DFT results

LDA gives Sr2CoSbO6 (I4/m) (remark: not the ground state) a magnetic moment of 0.03 μB/atom.
vdW-DF-C09 predicts that Hf2ReMn3 (R-3m) has a magnetic moment of 0.51 μB/atom.
vdW-DF predicts that Zr3CrAl2C2 (P3m1) has a magnetic moment of 0.19 μB/atom.
HSE06 gives CuTiO3 (Pnma) a magnetic moment of 0.20 μB/atom.
PBEsol gives CoPd3 (P63/mmc) a magnetic moment of 0.78 μB/atom. Measurements on CoPd3 (alloy, Fm-3m) find a saturation moment per atom of 0.85 μB (magnetic induction).
r2SCAN predicts that NiO (R-3m) (-0.75% [1-100] uniaxial strain) has a magnetic moment of 0.00 μB/atom.
LDA gives Ti2Ag3 (P4/nmm) a magnetic moment of 0.09 μB/atom.
r2SCAN gives Fe2CoMn3 (P2/m) (remark: doubtful) a magnetic moment of 0.00 μB/atom.
PBEsol+SOC predicts that MnIr2Sn (Fm-3m) (on the lattice of MnIr2Ga) has a magnetic moment of 1.16 μB/atom.
LDA (VWN) gives RePtS3Se (P3m1) a magnetic moment of 0.13 μB/atom.
r2SCAN predicts that NbCu3 (Pm-3m) (on the lattice of NbRu3) (remark: doubtful) has a magnetic moment of 0.62 μB/atom.
LDA predicts that HfTa2TiO8 (P2/m) has a magnetic moment of 0.10 μB/atom.
r2SCAN predicts that GdO2 (P4_2/mnm) has a magnetic moment of 2.00 μB/atom.
PBEsol predicts that Co2PtNi3 (P3m1) has a magnetic moment of 0.95 μB/atom.
PBEsol gives gamma′-Co4N ((001)-plane biaxial strain: +1.5%) a magnetic moment of 1.25 μB/atom.
BEEF-vdW predicts that Cr2TiW2N5 (P3m1) (P3m1 ordered phase, 10% dissimilar pairs) has a magnetic moment of 0.18 μB/atom.
PBEsol gives SmSeF (P4/nmm) a magnetic moment of 1.69 μB/atom.
revTPSS predicts that Ni2Cu (P-3m1) ((0001) plane strained biaxially by +1.5%, remaining dimensions unchanged) has a magnetic moment of 0.33 μB/atom.
MS-B86bl predicts that YbMn2Sn2 (I4/mmm) (keeping the YbMn2Ge2 lattice) (remark: 4f moments left out) has a magnetic moment of 0.91 μB/atom.
PBEsol+U gives Ba2CuSi2O7 (P-421m) (at 6 GPa) a magnetic moment of 0.08 μB/atom.
AM05 predicts that BaIrF6 (R-3m) (+3% [11-20] uniaxial strain) has a magnetic moment of 0.12 μB/atom.
PBEsol gives Re7Fe (Fm-3m) (on the lattice of Mn7Fe) a magnetic moment of 0.00 μB/atom.
PBEsol predicts that MgRhCo2C (P4/mmm) ((001)-plane biaxial strain: +2.25%) has a magnetic moment of 0.20 μB/atom.
PBEsol predicts that Ni2Fe (P2/m) has a magnetic moment of 1.28 μB/atom. Experimentally, Ni2Fe (alloy, Fm-3m) has a saturation moment per atom of 1.444 μB (2 K, SQUID).